Calculated properties

GaInP₂ [P4̄m2], superlattice period 3 + 3 by DFT-PBEsol => volume 23 Å³ per atom
AsNOTh₂ [P3m1] by DFT-r2SCAN => formation energy -2.6 eV per atom
LaPtSn [P6̄m2], (112̄0) plane strained biaxially by -3.6% by DFT-r2SCAN (remark: without LO-TO splitting) => highest zone-center phonon 177 cm⁻¹
Fe₃V [Pm3̄m] by GW (G0W0 from PBE) (remark: doubtful) => calculated band gap 0.0 eV
Al₂AsGaP₂ [P3m1], under 1.5 GPa by DFT-r2SCAN => lattice constant a 3.892 Å, lattice constant c 9.526 Å, density 3.463 g/cm³, mean distance to the nearest neighbour 2.367 Å, shortest distance from P to its first shell of neighbours 2.354 Å, longest distance from P to its first shell of neighbours 2.372 Å
MgI2 [R-3m] by optPBE-vdW => volume 36 Å³ per atom; vs measured: MgI2 (P-3m1): volume = 34.18 Å³/atom (150 K, diffraction)
CrGa₂S₄ [P3̄m1], (0001)-plane biaxial strain: +1.5%, cell clamped out of plane by DFT-HSE06 => calculated band gap 0.0 eV
A15 AlV₃, [110] axis strained uniaxially by +1.5% by DFT-PBEsol => volume 13 Å³ per atom